Computed values

AgTi₂ in I4/mmm | GAM | D(E) averaged from about 0.2 eV below to about 0.2 eV above EF 0.771 states/eV per atom | avg. Fermi velocity vF 2.993 10⁵ m/s
Al₂In₃N₄As in R3m | PBEsol | ΔHf -0.28 eV/atom
NiLaCa in I4mm | PBEsol (remark: without LO-TO splitting) | highest-frequency Γ mode without LO–TO splitting 174 cm-1
RhCo₄ in I4/m, +1% biaxial strain in the (001) plane | HSE06 | cell volume per atom 12.3 Å³/atom
ZrSi2C3 in Imm2 | HSE06 | ΔHf -0.10 eV/atom
K2NaIrH6 in Fm-3m, -1.6% biaxial strain in the (110) plane | DSH | calculated minimum direct energy gap 5.968 eV
α-quartz germanium dioxide, +3% biaxial strain in the (0001) plane, other dimensions held | LDA | E(ε) − E(0) 6.312 meV atom⁻¹ | average in-plane stress (σxx + σyy)/2 (tensile > 0) 2.524 GPa
AlGaZnRu in F4̄3m | optB88-vdW | ΔHf -0.05 eV/atom
Zn₂SnTl₂Te₄ in C2/m | r2SCAN+SOC (remark: doubtful) | electron effective mass m* 0.22 m0
cubic aluminum phosphide | rSCAN | cell volume per atom 20.5 Å³/atom
magnesium orthogermanate in Fd3̄m, -1.5% uniaxial strain along [001] | PET-OMAD-S (machine-learned potential) | cell volume per atom 10.0 Å³/atom; vs expt.: unstrained Mg2GeO4 (Fd-3m): volume = 10.01 Å³/atom (diffraction)
SrN3Cl in P21/m | PET-MAD-S 1.6+D3(BJ) (machine-learned potential) | ΔHf -1.13 eV/atom
ZnGa2GeN4 in Pmm2, on the lattice of ZnGa2SnN4 | HSE06 | calculated minimum direct energy gap 1.373 eV; vs expt.: unstrained ZnGa2GeN4 (alloy, P63mc): band gap = 3.02 eV
Cd₂Pb₂SSe₃ in R3m | r²SCAN | crystallographic density Dx 7.446 g/cc | average nearest-neighbor distance 2.903 Å | a-axis lattice constant 4.145 Å | cell parameter along the c axis 40.84 Å | average of the 6 shortest interatomic distances from the Pb site 3.030 Å
Al₃Pt in P6₃/mmc | HSE06 | D(E) averaged from about 0.2 eV below to about 0.2 eV above EF 0.376 states/eV per atom
AgAlSe2 in P-4m2, +2.4% biaxial strain in the (001) plane | PBEsol on HSE06 bands + SOC | isotropic average of the electron mobility at T = 300 K 611.2 cm² V⁻¹ s⁻¹ | mean mobility of electrons parallel to the strained plane at T = 300 K 623.2 cm² V⁻¹ s⁻¹ | out-of-plane component of the electron mobility μn under in-plane strain (300 K) 587.1 cm² V⁻¹ s⁻¹ | p-type carrier mobility at 300 K (orientational average) 45.51 cm² V⁻¹ s⁻¹ | μp (∥ strained plane, avg., 300 K) 44.32 cm² V⁻¹ s⁻¹ | μh (300 K, perpendicular to the strained plane) 47.88 cm² V⁻¹ s⁻¹